Ca4La4IrRu (space group I4/mmm), -0.5% biaxial strain in the (001) plane by r²SCAN → min. optical phonon freq. at Γ (imag. as negative) -45.04 cm-1
Be3Zn2S5 (space group R3m) by r²SCAN → volumetric mass density 3.206 g cm⁻³, mean nearest-neighbour (NN) spacing 2.157 angstrom, a 3.590 angstrom, c-axis lattice parameter 44.27 angstrom, average nearest-neighbor distance at the 4-coordinate Be site 2.157 angstrom
AlCo3Ge2 (space group P6/mmm, No. 191) by LDA → density of states within about 0.2 eV of the Fermi energy 0.700 states/eV per atom, maximum atom-resolved spin moment 0.000 μB
Cu2HfSe4Zn (space group I-4, No. 82) by PBEsol → c13 62.86 GPa, c33 89.46 GPa, c44 18.52 GPa, ν (Hill average) 0.395, longitudinal acoustic velocity (polycrystalline average) 3.793 km s⁻¹, polycrystalline transverse sound velocity 1.582 km s⁻¹
PdRh2Zn3 (space group P4/mmm, No. 123), -0.5% (100) biaxial strain by PBEsol → min. optical phonon freq. at Γ (imag. as negative) 108.3 cm-1
AuRhVW (space group Pmmm, No. 47) by HSE06 → atomic volume 14.6 A^3/atom
YSc2InN (space group P4/mmm) by HSE06 → bulk modulus 105 GPa
AgIn2LaZn (space group I4mm, No. 107) by SevenNet-0 (machine-learned potential) → bulk modulus 58 GPa
Al2CaMgZn2 (space group P-3m1, No. 164) by r²SCAN → ρ(300 K) 16.9 μΩ·cm
PtSeSr2 (space group P4/mmm, No. 123) by PET-MAD-S 1.6 (machine-learned potential) (remark: without LO-TO splitting) → highest optical phonon frequency at Γ 154 cm-1
Co4NiPdSc6 (space group I4/mmm, No. 139) by r²SCAN → ΔE_f -0.47 eV per atom
AlO4W (space group C2/m, No. 12) by PET-OMat-S+D3(BJ) (machine-learned potential) (remark: doubtful) → atomic volume 10.4 A^3/atom; vs experiment: volume 9.78 Å³/atom (diffraction)